DFT results

Experiment gives GaP (F-43m) a volume of 20.24 Å³/atom (diffraction). We ran DFT-r2SCAN on wurtzite GaP and found that its volume is 20.6 Å³ per atom.
We ran MACE-MPA-0 (machine-learned potential) on In2GaAs3 [I-4m2] and found that its volume is 27.8 Å³ per atom.
When orthorhombic Fe4Mn [Fmmm, No. 69] is calculated with PET-OMat-S (machine-learned potential), the volume is 11.3 Å³ per atom.
When cubic NbTaK2O6 [Fm-3m, No. 225] is calculated with DFT-PBE, the volume is 13.0 Å³ per atom.
In experiments on CaIrO3 (Cmcm), the volume is 11.29 Å³/atom (2 K, diffraction). When CaIrO3 [Cmcm] is calculated with optB88-vdW, the volume is 11.5 Å³ per atom.
We ran GFN1-xTB (tight binding) on WMoS4 [Pm] (+1% biaxial strain in the (001) plane) and found that its volume is 17.5 Å³ per atom.
When tetragonal Al3GaIn2P6 [P-4m2, No. 115] (-1% biaxial strain in the (110) plane) is calculated with DFT-r2SCAN, the volume is 21.9 Å³ per atom.
When In3NPAs [P3m1] is calculated with DFT-r2SCAN, the volume is 23.0 Å³ per atom.
When rhombohedral Nb2Na2O3Se3 [R3, No. 146] is calculated with SevenNet-l3i5 (machine-learned potential), the volume is 18.5 Å³ per atom.
We ran DFT-PBE on MgSnTa2O8 [Amm2] (+0.5% biaxial strain in the (010) plane) and found that its volume is 14.2 Å³ per atom.
We ran DFT-PBE on rhombohedral W2Ta5C7 [R-3m, No. 166] (+1.5% biaxial strain in the (0001) plane) and found that its volume is 11.2 Å³ per atom.
We ran PET-MAD-S 1.6 (machine-learned potential) on orthorhombic SnGe2SiO8 [Immm, No. 71] and found that its volume is 9.6 Å³ per atom.